DFT results

Within rSCAN, Sn2Ge4SiC (space group Fmm2) is found to have an electronic density of states near the Fermi level (within about 0.4 eV) of 0.058 states/eV per atom.
Within rev-vdW-DF2, ordered La2Se1.5S1.5 (space group Pmc21, orthorhombic) (remark: doubtful: it includes the strain energy of another functional's geometry) is found to have an E_form of -2.23 eV per atom.
Within DFT (r2SCAN), Ca2PtH4 (space group I4/mmm) is found to have a mass density of 5.458 g/cc, an average nearest-neighbour interatomic distance of 1.989 Å, a lattice constant a of 3.556 Å, a cell parameter along the c axis of 13.44 Å and a ⟨d_NN⟩ (Ca site, 8-fold coordination) of 2.392 Å.
Sr2CuIrIn4 (space group Amm2, orthorhombic) was studied in vdW-DF2, where its electronic density of states near the Fermi level (within about 0.2 eV) equals 0.621 states/eV per atom.
Within PBEsol+U, BiCuO2 (space group P63/mmc, hexagonal) is found to have a cell volume per atom of 17.3 Å3/atom.
Ca2Os2Ge2C (space group C2/m, monoclinic) (sheared by +2.4% between the [010] and [001] axes) was studied in DFT-PBEsol, where its wavenumber of the lowest-lying optical phonon at the Brillouin zone centre (negative if imaginary) equals 103.9 cm-1.
In experiments on unstrained GeO2 (rutile-type, P42/mnm), the highest zone-centre phonon is 873 cm⁻¹ (300 K, micro-Raman spectroscopy). Within vdW-DF-C09, argutite (germanium(IV) oxide) (sheared by +3% between the [001] and [110] axes) (remark: without LO-TO splitting) is found to have a highest-frequency Γ mode without LO–TO splitting of 810 cm-1.
PtAg (space group Pm-3m) was studied in AM05, where its electronic density of states near the Fermi level (within about 0.2 eV) equals 1.192 states/eV per atom and its mean Fermi speed equals 3.211 10⁵ m/s.